Relaxed structures from a DFT study of Y on Bi's site in SrBi2Ta2O9 (Cmc21)

They can include metastable forms and reference structures, such as a clean host or a free molecule. Learned potentials proposed many of the starting structures, and made any amorphous part.

A periodic cell (Bi15O72Sr8Ta16Y, charge +4), relaxed in HSE06:
112
Lattice="0 0 -11.1166 0 11.1055 -5.5583 12.5713 -2.7764 0" pbc="T T T"
O 10.486 8.36 -15.479
O 1.767 8.396 -15.387
O 6.311 8.374 -15.053
O 8.669 4.54 -14.19
O 3.964 7.296 -14.092
Ta 10.5 4.183 -14.001
O 0.053 6.705 -14.03
Ta 2.119 6.936 -13.952
Sr -0.001 9.708 -13.977
Bi 5.059 4.186 -13.733
Bi 7.552 6.869 -13.551
Bi 5.036 9.511 -13.418
O 10.493 2.731 -12.688
O 2.267 5.441 -12.718
O 10.439 8.3 -12.693
O 1.699 2.741 -12.629
O 10.854 5.529 -12.638
O 1.727 8.278 -12.601
O 6.342 5.478 -12.436
O 6.345 8.243 -12.282
O 6.034 2.824 -12.205
O 3.912 2.97 -11.431
O 8.625 0.992 -11.276
O 0.104 4.479 -11.287
O 8.642 6.512 -11.3
O 12.527 7.183 -11.289
O 3.966 9.387 -11.282
Sr -0.001 1.354 -11.206
Ta 10.42 1.377 -11.214
Ta 1.939 4.146 -11.219
Sr 12.541 4.22 -11.212
Ta 10.549 6.978 -11.213
Ta 2.128 9.714 -11.223
O 5.269 3.058 -11.024
Bi 7.697 4.668 -10.808
Y 4.481 0.768 -10.707
Bi 7.501 -1.193 -10.623
Bi 5.01 7.131 -10.644
O 2.234 0.169 -10.06
O 2.297 5.585 -9.976
O 10.93 0.048 -9.87
O 10.539 2.827 -9.922
O 10.887 5.601 -9.856
O 1.717 8.379 -9.864
O 10.404 8.4 -9.9
O 1.662 2.854 -9.819
O 6.317 5.674 -9.579
O 6.205 0.057 -9.499
O 6.295 8.445 -9.529
O 3.936 1.673 -8.669
O 8.667 -0.981 -8.571
O 8.666 4.559 -8.58
O 3.968 7.341 -8.585
Ta 10.518 -1.369 -8.461
O 0.019 1.114 -8.535
O 0.085 6.716 -8.541
Ta 2.105 6.927 -8.478
Ta 2.098 1.412 -8.425
Sr 12.552 1.415 -8.404
Ta 10.485 4.196 -8.45
Sr 0.031 9.733 -8.438
Bi 7.564 1.122 -7.861
Bi 7.492 6.768 -7.882
Bi 4.988 9.481 -7.946
Bi 4.927 4.016 -7.678
O 2.091 -0.102 -7.202
O 2.151 5.483 -7.192
O 10.904 -0.026 -7.089
O 1.761 2.726 -7.061
O 10.526 2.752 -7.145
O 10.926 5.535 -7.082
O 1.814 8.29 -7.061
O 10.486 8.295 -7.127
O 6.277 2.644 -6.839
O 6.232 8.219 -6.752
O 6.343 -0.173 -6.719
O 6.235 5.463 -6.72
O 8.645 1.048 -5.849
O 3.957 3.85 -5.78
O 0.044 4.405 -5.764
Sr 0.013 1.399 -5.656
Ta 10.482 1.38 -5.679
O 8.646 6.515 -5.742
Sr 0.011 6.933 -5.65
Ta 10.474 6.914 -5.663
O 3.982 9.639 -5.702
Ta 2.04 9.669 -5.67
O 0.057 9.967 -5.717
Ta 2.042 4.186 -5.646
Bi 7.539 -1.28 -5.167
Bi 5.048 1.515 -5.064
Bi 7.616 4.339 -5.133
Bi 5.019 7.138 -5.119
O 2.037 0.081 -4.412
O 10.536 2.809 -4.364
O 2.116 5.637 -4.386
O 10.864 0.039 -4.312
O 1.701 2.846 -4.294
O 10.926 5.574 -4.311
O 6.334 0.091 -3.986
O 6.258 2.947 -3.956
O 6.28 5.652 -4.003
O 3.927 1.731 -3.093
O 12.541 -1.598 -2.959
Ta 10.522 -1.356 -2.858
Ta 2.097 1.405 -2.9
Sr 12.545 1.411 -2.908
O 8.654 -0.862 -2.844
Bi 7.557 0.996 -2.34
O 2.124 -0.037 -1.633
O 10.93 0.011 -1.493
O 6.167 -0.082 -1.166

A periodic cell (Bi15O72Sr8Ta16Y, charge +2), relaxed in HSE06 with forces of up to 0.17 eV/Å left:
112
Lattice="0 0 -11.1166 0 11.1055 -5.5583 12.5713 -2.7764 0" pbc="T T T"
O 10.491 8.393 -15.547
O 1.666 8.367 -15.423
O 6.404 8.391 -15.102
O 8.646 4.506 -14.078
O 0.009 6.705 -14.078
O 3.929 7.335 -14.145
Ta 10.494 4.187 -13.987
Ta 2.072 6.956 -14.012
Sr 0 9.737 -13.995
Bi 5.053 4.09 -13.508
Bi 7.555 6.768 -13.403
Bi 4.972 9.518 -13.334
O 10.509 2.701 -12.752
O 10.463 8.25 -12.755
O 2.128 5.481 -12.741
O 1.66 2.724 -12.644
O 10.881 5.518 -12.632
O 1.694 8.282 -12.647
O 6.292 2.778 -12.328
O 6.258 5.496 -12.254
O 6.241 8.176 -12.3
O 8.658 1.03 -11.43
O 3.89 3.676 -11.355
O 3.929 9.362 -11.424
O 0.023 4.42 -11.305
O 8.64 6.601 -11.306
O 0.026 9.976 -11.322
Sr 12.565 -1.409 -11.211
Ta 10.483 1.373 -11.237
Ta 2.053 4.163 -11.235
Sr 0 6.94 -11.228
Ta 10.473 6.942 -11.224
Ta 2.051 9.722 -11.237
Y 4.955 1.804 -10.765
Bi 7.82 -1.63 -10.699
O 6.229 -0.095 -10.736
Bi 5.066 7.035 -10.732
Bi 7.565 4.304 -10.621
O 2.065 0.061 -9.995
O 10.46 2.847 -9.977
O 2.154 5.611 -9.951
O 10.49 8.406 -9.969
O 10.872 0.048 -9.873
O 1.671 2.811 -9.866
O 10.897 5.601 -9.87
O 1.722 8.373 -9.874
O 6.317 2.918 -9.491
O 6.278 5.64 -9.509
O 6.243 8.401 -9.545
O 8.62 -1.106 -8.729
O 3.946 1.667 -8.738
O 8.653 4.557 -8.562
O 0.011 6.686 -8.563
O 12.54 -1.614 -8.525
Ta 10.509 -1.383 -8.452
Ta 2.12 1.401 -8.48
Ta 10.494 4.171 -8.467
Sr 12.565 6.956 -8.452
O 3.915 7.375 -8.455
Sr 0.002 4.155 -8.437
Ta 2.054 6.939 -8.445
Bi 5.139 4.013 -7.908
Bi 7.562 6.764 -7.897
Bi 4.871 9.342 -7.909
Bi 7.616 1.278 -7.681
O 2.103 -0.07 -7.218
O 10.471 2.707 -7.205
O 2.085 5.481 -7.172
O 10.497 8.256 -7.196
O 10.787 -0.053 -7.091
O 1.759 2.727 -7.097
O 10.876 5.495 -7.085
O 1.631 8.279 -7.1
O 6.287 -0.108 -6.815
O 6.335 5.448 -6.754
O 6.29 8.249 -6.769
O 6.348 2.704 -6.695
O 8.621 1.127 -5.801
O 12.532 1.592 -5.789
O 8.633 6.664 -5.776
O 12.564 7.172 -5.775
O 3.871 9.228 -5.822
Sr 0.001 1.397 -5.674
Ta 10.537 1.406 -5.656
O 3.957 3.802 -5.685
Ta 2.142 4.143 -5.672
Sr 0.002 6.913 -5.652
Ta 10.509 6.91 -5.681
Ta 2.048 9.688 -5.682
Bi 7.552 4.348 -5.076
Bi 5.041 7.129 -5.073
Bi 7.509 -1.217 -4.953
Bi 5.004 1.576 -4.996
O 2.133 0.071 -4.416
O 10.496 2.852 -4.4
O 2.063 5.609 -4.401
O 10.835 0.048 -4.308
O 1.671 2.816 -4.323
O 10.869 5.589 -4.306
O 6.275 0.134 -3.867
O 6.289 2.917 -3.941
O 6.289 5.636 -3.918
O 8.632 -1.058 -2.973
O 0.008 1.143 -3.006
O 3.913 1.811 -2.996
Ta 10.493 -1.378 -2.885
Ta 2.059 1.407 -2.892
Sr 0.006 4.183 -2.883
Bi 7.544 1.351 -2.265
O 2.117 -0.071 -1.636
O 10.906 -0.051 -1.528
O 6.003 0.111 -1.027

A periodic cell (Bi15O72Sr8Ta16Y), relaxed in HSE06:
112
Lattice="0 0 -11.1166 0 11.1055 -5.5583 12.5713 -2.7764 0" pbc="T T T"
O 10.49 8.376 -15.523
O 1.681 8.36 -15.428
O 6.258 8.461 -15.104
O 8.655 4.542 -14.138
O 0.008 6.681 -14.08
O 3.919 7.314 -14.147
Ta 10.492 4.173 -14.016
Ta 2.086 6.939 -14.012
Sr 0.003 9.722 -14.003
Bi 5.024 3.982 -13.463
Bi 5.035 9.556 -13.463
Bi 7.526 6.76 -13.447
O 1.64 2.717 -12.653
O 10.468 2.701 -12.746
O 2.14 5.46 -12.742
O 10.479 8.255 -12.749
O 10.889 5.501 -12.647
O 1.692 8.27 -12.645
O 6.253 2.675 -12.332
O 6.289 5.432 -12.321
O 6.263 8.206 -12.335
O 8.64 1.019 -11.331
O 3.882 3.574 -11.337
O 0.005 4.417 -11.326
O 8.656 6.574 -11.348
O 3.924 9.332 -11.342
O 0.01 9.969 -11.335
Sr 12.554 -1.412 -11.228
Ta 10.484 1.376 -11.238
Ta 2.074 4.124 -11.24
Sr 0.004 6.926 -11.229
Ta 10.494 6.933 -11.241
Ta 2.087 9.709 -11.247
Y 5.112 1.632 -10.691
Bi 7.562 4.374 -10.654
Bi 5.033 7.159 -10.687
Bi 7.502 -1.175 -10.648
O 2.089 0.062 -9.997
O 10.474 2.834 -9.961
O 2.139 5.592 -9.97
O 10.475 8.386 -9.96
O 10.89 0.034 -9.873
O 1.623 2.814 -9.867
O 10.908 5.591 -9.878
O 1.689 8.363 -9.879
O 6.256 8.487 -9.554
O 6.267 0.117 -9.504
O 6.347 2.971 -9.487
O 6.311 5.719 -9.55
O 3.909 1.757 -8.739
O 8.653 -1.033 -8.586
O 8.678 4.592 -8.571
O 0.011 6.68 -8.561
O 3.921 7.34 -8.561
Ta 10.491 -1.383 -8.464
O 0.008 1.126 -8.535
Ta 2.09 1.399 -8.483
Ta 10.504 4.179 -8.462
Ta 2.088 6.945 -8.469
Sr 0.006 9.727 -8.455
Sr 12.569 1.391 -8.439
Bi 7.513 1.208 -7.902
Bi 5.077 3.997 -7.936
Bi 7.543 6.781 -7.906
Bi 5.007 9.541 -7.886
O 2.133 -0.08 -7.212
O 10.481 2.71 -7.189
O 2.097 5.477 -7.191
O 10.475 8.251 -7.185
O 10.88 -0.054 -7.092
O 1.723 2.714 -7.096
O 10.914 5.498 -7.088
O 1.679 8.268 -7.093
O 6.289 -0.126 -6.751
O 6.238 2.624 -6.77
O 6.324 5.419 -6.794
O 6.264 8.222 -6.775
O 8.648 1.019 -5.79
O 3.928 3.786 -5.764
O 0 4.385 -5.773
O 8.658 6.538 -5.793
O 3.917 9.342 -5.788
O 0.003 9.953 -5.77
Sr 0 1.383 -5.672
Ta 10.486 1.375 -5.684
Ta 2.098 4.149 -5.685
Sr 0.007 6.908 -5.664
Ta 10.495 6.918 -5.683
Ta 2.067 9.692 -5.686
Bi 7.532 -1.179 -5.106
Bi 5.019 1.593 -5.112
Bi 7.541 4.364 -5.117
Bi 5.023 7.137 -5.116
O 2.096 0.064 -4.416
O 10.493 2.83 -4.402
O 2.085 5.607 -4.405
O 10.873 0.031 -4.312
O 1.682 2.809 -4.316
O 10.902 5.58 -4.314
O 6.297 0.149 -3.972
O 6.25 2.923 -3.981
O 6.302 5.69 -3.999
O 12.563 -1.644 -2.988
O 8.637 -1.021 -2.989
O 3.909 1.779 -2.977
Ta 10.476 -1.379 -2.898
Ta 2.069 1.398 -2.904
Sr 12.562 1.391 -2.896
Bi 7.492 1.226 -2.315
O 2.103 -0.082 -1.643
O 10.88 -0.051 -1.527
O 6.177 -0.027 -1.138

A periodic cell (Bi15O72Sr8Ta16Y, charge +1, net moment 1 μB), relaxed in HSE06 with forces of up to 0.13 eV/Å left:
112
Lattice="0 0 -11.1166 0 11.1055 -5.5583 12.5713 -2.7764 0" pbc="T T T"
O 10.489 8.374 -15.521
O 1.675 8.363 -15.432
O 6.247 8.43 -15.095
O 8.663 4.558 -14.148
O 0.017 6.699 -14.089
O 3.918 7.313 -14.144
Ta 10.501 4.191 -14.023
Ta 2.078 6.943 -14.011
Sr 0.001 9.736 -14.002
Bi 5.075 3.991 -13.5
Bi 7.556 6.747 -13.431
Bi 5.028 9.549 -13.433
O 10.51 2.726 -12.758
O 1.631 2.725 -12.657
O 2.128 5.463 -12.739
O 10.886 5.52 -12.655
O 10.483 8.267 -12.741
O 1.692 8.282 -12.647
O 6.292 2.634 -12.369
O 6.305 5.419 -12.323
O 6.287 8.21 -12.316
O 8.637 1.054 -11.505
O 8.654 6.57 -11.357
Ta 10.537 1.399 -11.263
O 12.554 1.647 -11.304
O 3.9 3.563 -11.336
O 12.563 7.203 -11.311
O 3.92 9.344 -11.336
Sr 12.557 -1.41 -11.221
Ta 2.108 4.117 -11.249
Sr 0.006 6.94 -11.238
Ta 10.495 6.944 -11.233
Ta 2.085 9.715 -11.244
Y 5.117 1.599 -10.683
Bi 5.049 7.154 -10.688
Bi 7.483 -1.251 -10.591
Bi 7.594 4.37 -10.639
O 2.075 0.056 -9.998
O 10.435 2.837 -9.974
O 2.157 5.586 -9.974
O 10.403 8.405 -9.95
O 10.818 0.044 -9.893
O 1.63 2.817 -9.879
O 10.898 5.596 -9.88
O 1.692 8.363 -9.883
O 6.26 8.5 -9.553
O 6.271 0.093 -9.475
O 6.357 2.96 -9.504
O 6.314 5.711 -9.545
O 3.909 1.735 -8.748
O 12.567 -1.623 -8.551
O 8.632 -1.077 -8.57
O 8.674 4.589 -8.573
O 0.01 6.671 -8.578
Ta 10.486 -1.385 -8.462
Ta 2.091 1.399 -8.488
Ta 10.504 4.181 -8.463
Ta 2.076 6.936 -8.477
O 3.92 7.351 -8.548
Sr 0.012 9.727 -8.461
Sr 12.566 1.381 -8.445
Bi 5.097 4 -7.969
Bi 7.523 1.196 -7.882
Bi 7.545 6.775 -7.89
Bi 4.937 9.456 -7.859
O 2.11 -0.072 -7.21
O 10.485 2.717 -7.194
O 2.106 5.478 -7.19
O 10.437 8.273 -7.187
O 10.868 -0.045 -7.107
O 1.732 2.719 -7.103
O 10.907 5.506 -7.099
O 1.671 8.265 -7.105
O 6.233 2.612 -6.784
O 6.327 5.402 -6.795
O 6.243 8.19 -6.759
O 6.303 -0.144 -6.708
O 8.652 1.018 -5.798
O 0.004 4.381 -5.779
O 8.654 6.538 -5.783
O 12.564 7.184 -5.792
O 3.895 9.312 -5.801
Sr 0.003 1.393 -5.684
Ta 10.49 1.382 -5.685
O 3.931 3.758 -5.738
Ta 2.097 4.147 -5.688
Sr 0.004 6.906 -5.669
Ta 10.495 6.927 -5.688
Ta 2.047 9.691 -5.688
Bi 7.543 -1.188 -5.121
Bi 5.009 1.646 -5.13
Bi 7.577 4.37 -5.12
Bi 5.003 7.088 -5.093
O 2.082 0.068 -4.41
O 10.496 2.838 -4.409
O 2.09 5.605 -4.406
O 10.877 0.034 -4.325
O 1.675 2.806 -4.319
O 10.908 5.588 -4.326
O 6.274 2.928 -3.996
O 6.299 5.664 -3.993
O 6.343 0.19 -3.941
O 12.533 -1.645 -2.989
O 3.907 1.784 -2.981
Ta 10.511 -1.363 -2.894
O 8.641 -0.862 -2.92
Ta 2.083 1.405 -2.907
Sr 0.006 4.186 -2.915
Bi 7.451 1.07 -2.251
O 2.099 -0.073 -1.644
O 10.919 -0.035 -1.536
O 6.125 -0.071 -1.09

A periodic cell (Bi15O72Sr8Ta16Y, charge +4, net moment 2 μB), relaxed in HSE06 with forces of up to 0.18 eV/Å left:
112
Lattice="0 0 -11.1166 0 11.1055 -5.5583 12.5713 -2.7764 0" pbc="T T T"
O 10.502 8.395 -15.522
O 1.877 8.357 -15.396
O 6.305 8.321 -15.038
O 8.629 4.5 -14.18
O 12.552 4.011 -14.135
Ta 10.485 4.182 -14.012
Ta 2.031 6.935 -13.979
Sr 12.564 6.941 -14.009
O 3.944 6.749 -13.879
Bi 4.753 4.666 -13.612
Bi 7.536 6.882 -13.621
Bi 5.092 9.561 -13.375
O 10.478 2.704 -12.754
O 10.498 8.264 -12.754
O 1.811 5.483 -12.74
O 1.72 2.73 -12.643
O 10.814 5.505 -12.641
O 1.75 8.297 -12.644
O 6.319 5.499 -12.449
O 6.374 8.248 -12.285
O 3.9 4.184 -11.55
O 5.918 2.554 -11.493
O 8.641 0.913 -11.373
O 12.516 1.593 -11.255
Ta 2.068 4.164 -11.257
O 8.647 6.652 -11.266
O 12.56 7.183 -11.33
O 3.979 9.411 -11.283
Sr 0.01 1.385 -11.21
Ta 10.498 1.395 -11.216
Sr 12.569 4.152 -11.227
Ta 10.595 6.992 -11.233
Ta 2.148 9.723 -11.235
Y 4.463 0.557 -10.687
Bi 7.942 4.766 -10.72
Bi 5.061 7.02 -10.66
Bi 7.583 -1.205 -10.575
O 6.17 2.711 -10.329
O 2.24 0.114 -10.061
O 10.429 2.859 -9.965
O 2.011 5.625 -9.958
O 10.464 8.416 -9.95
O 10.854 0.04 -9.857
O 1.758 2.83 -9.885
O 10.881 5.604 -9.895
O 1.713 8.382 -9.871
O 6.376 5.636 -9.605
O 6.163 -0.053 -9.509
O 6.31 8.397 -9.54
O 3.967 1.619 -8.759
O 8.643 -1.061 -8.576
O 0.043 1.149 -8.575
O 8.679 4.65 -8.636
O 3.956 7.208 -8.606
Ta 10.522 -1.367 -8.47
Ta 2.129 1.406 -8.46
O 12.548 3.967 -8.531
Sr 0.025 4.174 -8.476
Ta 2.108 6.936 -8.507
Sr 0.014 9.737 -8.461
Ta 10.544 4.19 -8.441
Bi 5.052 9.572 -8.025
Bi 7.542 6.803 -7.865
Bi 7.573 1.191 -7.78
Bi 4.944 4.072 -7.701
O 2.109 -0.085 -7.213
O 10.473 2.729 -7.19
O 2.066 5.504 -7.192
O 10.559 8.265 -7.18
O 10.882 -0.047 -7.098
O 1.801 2.735 -7.104
O 10.883 5.539 -7.074
O 1.753 8.285 -7.088
O 6.304 2.71 -6.882
O 6.249 8.275 -6.769
O 6.329 -0.166 -6.728
O 6.168 5.578 -6.746
O 8.622 1.065 -5.866
O 3.96 3.958 -5.802
O 0.003 4.358 -5.797
O 8.608 6.659 -5.785
O 3.964 9.629 -5.778
Sr 0.035 1.409 -5.681
Ta 10.498 1.374 -5.689
Sr 12.547 4.144 -5.668
Ta 2.046 4.19 -5.675
Ta 10.437 6.932 -5.668
Ta 2.007 9.648 -5.714
O 0.059 9.924 -5.662
Bi 5.111 7.115 -5.277
Bi 7.538 -1.353 -5.183
Bi 7.556 4.21 -4.986
Bi 5.049 1.545 -4.901
O 2.036 0.069 -4.419
O 10.509 2.824 -4.416
O 2.004 5.605 -4.395
O 10.824 0.046 -4.322
O 1.759 2.825 -4.321
O 10.839 5.598 -4.323
O 6.316 -0.005 -3.97
O 6.287 5.683 -4.038
O 6.301 2.879 -3.895
O 12.555 -1.577 -3.016
O 3.948 1.582 -2.98
Ta 10.547 -1.367 -2.87
O 8.636 -0.954 -2.879
Ta 2.085 1.399 -2.902
Sr 12.544 1.411 -2.884
Bi 7.694 0.927 -2.358
O 2.032 -0.052 -1.633
O 10.898 -0.034 -1.529
O 6.145 -0.015 -1.224

A periodic cell (Bi15O72Sr8Ta16Y, charge +4), relaxed in DD-RSH-CAM with forces of up to 0.15 eV/Å left:
112
Lattice="0 0 -11.1166 0 11.1055 -5.5583 12.5713 -2.7764 0" pbc="T T T"
O 10.509 8.348 -15.48
O 1.763 8.388 -15.415
O 6.3 8.385 -15.039
O 8.704 4.539 -14.209
O 0.05 6.718 -14.051
O 3.944 7.279 -14.107
Ta 10.53 4.179 -14.01
Ta 2.101 6.939 -13.963
Sr 0 9.715 -13.993
Bi 5.088 4.189 -13.691
Bi 7.55 6.873 -13.508
Bi 5.04 9.502 -13.364
O 10.526 2.743 -12.688
O 1.685 2.759 -12.653
O 2.217 5.474 -12.698
O 10.867 5.533 -12.658
O 10.468 8.307 -12.694
O 1.716 8.296 -12.631
O 6.396 5.436 -12.448
O 6.322 8.206 -12.285
O 5.962 2.804 -12.164
O 3.873 2.966 -11.42
O 8.667 0.975 -11.3
O 0.094 4.459 -11.294
O 8.663 6.498 -11.321
O 12.53 7.173 -11.3
O 3.936 9.393 -11.314
Sr 12.57 -1.428 -11.219
Ta 10.453 1.374 -11.223
Ta 1.925 4.141 -11.224
Sr 12.549 4.212 -11.226
Ta 10.565 6.976 -11.221
Ta 2.105 9.716 -11.233
O 5.209 3.08 -11.016
Bi 7.726 4.684 -10.777
Y 4.483 0.778 -10.687
Bi 7.51 -1.189 -10.558
Bi 5.007 7.145 -10.594
O 2.214 0.154 -10.051
O 2.237 5.566 -9.958
O 10.935 0.041 -9.885
O 10.561 2.815 -9.923
O 10.899 5.592 -9.879
O 1.711 8.37 -9.888
O 10.434 8.386 -9.901
O 1.637 2.842 -9.841
O 6.37 5.731 -9.592
O 6.209 0.067 -9.505
O 6.252 8.494 -9.538
O 3.902 1.649 -8.692
O 8.685 -0.994 -8.595
O 8.705 4.583 -8.603
O 0.077 6.734 -8.554
O 3.945 7.332 -8.605
Ta 10.535 -1.371 -8.467
O 0.01 1.122 -8.547
Ta 10.515 4.199 -8.458
Ta 2.087 6.932 -8.481
Sr 0.03 9.737 -8.455
Ta 2.075 1.416 -8.434
Sr 12.551 1.422 -8.417
Bi 4.986 9.478 -7.884
Bi 7.544 1.126 -7.817
Bi 7.494 6.758 -7.814
Bi 4.956 3.991 -7.656
O 2.05 -0.072 -7.188
O 2.102 5.517 -7.171
O 10.908 -0.019 -7.107
O 1.746 2.746 -7.088
O 10.556 2.767 -7.146
O 10.936 5.544 -7.099
O 1.806 8.315 -7.089
O 10.514 8.307 -7.127
O 6.25 2.601 -6.819
O 6.372 -0.217 -6.716
O 6.27 5.422 -6.713
O 6.19 8.178 -6.748
O 8.67 1.054 -5.871
O 3.941 3.873 -5.811
O 0.04 4.39 -5.774
O 8.672 6.505 -5.755
Sr 0.011 1.397 -5.671
Ta 10.501 1.382 -5.689
Ta 2.032 4.185 -5.655
Sr 0.013 6.93 -5.667
Ta 10.498 6.913 -5.67
Ta 2.029 9.677 -5.679
O 3.964 9.683 -5.726
O 0.052 9.959 -5.724
Bi 7.528 -1.268 -5.125
Bi 7.627 4.351 -5.07
Bi 5.052 1.52 -4.995
Bi 5.029 7.12 -5.046
O 2.013 0.06 -4.4
O 10.561 2.797 -4.366
O 2.078 5.611 -4.372
O 10.863 0.035 -4.331
O 1.698 2.833 -4.322
O 10.935 5.571 -4.328
O 6.377 0.132 -3.983
O 6.305 5.668 -3.981
O 6.229 2.981 -3.933
O 3.906 1.714 -3.091
O 12.54 -1.583 -2.981
Ta 10.543 -1.359 -2.867
O 8.673 -0.856 -2.86
Ta 2.076 1.41 -2.909
Sr 12.55 1.412 -2.924
Bi 7.593 0.956 -2.295
O 2.068 -0.009 -1.628
O 10.942 0.015 -1.515
O 6.191 -0.108 -1.166

A periodic cell (Bi15O72Sr8Ta16Y, charge +2), relaxed in DD-RSH-CAM with forces of up to 0.27 eV/Å left:
112
Lattice="0 0 -11.1166 0 11.1055 -5.5583 12.5713 -2.7764 0" pbc="T T T"
O 10.536 8.361 -15.53
O 1.659 8.348 -15.446
O 6.381 8.399 -15.112
O 3.906 7.304 -14.175
O 8.669 4.484 -14.103
O 0.011 6.72 -14.084
Ta 10.516 4.187 -13.998
Ta 2.052 6.952 -14.022
Sr 0.005 9.744 -14.013
Bi 5.051 4.103 -13.458
Bi 7.556 6.771 -13.347
Bi 4.979 9.535 -13.29
O 10.554 2.733 -12.733
O 2.095 5.502 -12.726
O 10.885 5.534 -12.663
O 1.697 8.295 -12.673
O 10.507 8.281 -12.739
O 6.267 2.771 -12.328
O 6.268 5.488 -12.255
O 6.209 8.146 -12.296
O 8.679 1.094 -11.428
O 3.868 3.662 -11.376
O 3.912 9.389 -11.428
O 0.028 4.405 -11.311
O 8.668 6.62 -11.341
O 0.023 9.954 -11.338
Sr 12.564 -1.415 -11.231
Ta 10.506 1.378 -11.244
Ta 2.039 4.159 -11.243
Sr 0 6.937 -11.249
Ta 10.499 6.943 -11.234
Ta 2.037 9.721 -11.245
Bi 7.789 -1.633 -10.669
O 6.263 -0.057 -10.723
Y 4.967 1.823 -10.736
Bi 5.087 7.035 -10.691
Bi 7.568 4.318 -10.55
O 2.015 0.026 -9.972
O 10.517 2.822 -9.957
O 10.53 8.375 -9.951
O 10.873 0.031 -9.902
O 1.661 2.795 -9.891
O 2.132 5.587 -9.941
O 10.9 5.586 -9.898
O 1.719 8.358 -9.903
O 6.298 2.959 -9.484
O 6.314 5.685 -9.512
O 6.219 8.432 -9.544
O 8.639 -1.151 -8.751
O 3.914 1.647 -8.765
O 8.679 4.523 -8.588
O 0.023 6.706 -8.577
O 12.54 -1.593 -8.538
Ta 10.526 -1.384 -8.464
Ta 2.098 1.399 -8.492
Sr 12.569 1.38 -8.454
Ta 10.517 4.173 -8.473
Ta 2.035 6.939 -8.455
Sr 12.566 6.96 -8.468
O 3.897 7.388 -8.464
Bi 4.839 9.303 -7.869
Bi 5.146 4.004 -7.841
Bi 7.56 6.768 -7.84
Bi 7.586 1.272 -7.651
O 2.065 -0.041 -7.197
O 10.532 2.743 -7.186
O 2.048 5.505 -7.164
O 10.536 8.286 -7.178
O 10.786 -0.036 -7.124
O 1.751 2.742 -7.127
O 10.879 5.515 -7.114
O 1.628 8.293 -7.124
O 6.301 -0.136 -6.813
O 6.369 5.415 -6.757
O 6.262 8.212 -6.774
O 6.324 2.674 -6.689
O 8.641 1.166 -5.83
O 12.534 1.567 -5.801
O 8.654 6.685 -5.791
O 12.565 7.15 -5.789
O 3.846 9.232 -5.836
Sr 0.003 1.392 -5.694
Ta 10.549 1.403 -5.668
O 3.929 3.825 -5.724
Ta 2.116 4.139 -5.683
Sr 0.002 6.904 -5.671
Ta 10.527 6.911 -5.687
Ta 2.026 9.683 -5.687
Bi 7.549 4.335 -5.018
Bi 5.03 7.108 -5.009
Bi 7.511 -1.217 -4.887
Bi 5.003 1.57 -4.937
O 2.085 0.039 -4.395
O 10.539 2.822 -4.384
O 2.022 5.583 -4.392
O 10.831 0.031 -4.338
O 1.672 2.799 -4.347
O 10.877 5.57 -4.335
O 6.306 0.171 -3.865
O 6.251 2.95 -3.927
O 6.303 5.645 -3.909
O 8.653 -1.095 -2.986
O 0.003 1.163 -3.017
O 3.89 1.788 -3.014
Ta 10.515 -1.381 -2.894
Ta 2.042 1.407 -2.898
Sr 0.006 4.188 -2.904
Bi 7.538 1.364 -2.198
O 2.075 -0.044 -1.615
O 10.9 -0.03 -1.554
O 1.652 2.737 -1.555
O 6.053 0.113 -1.003
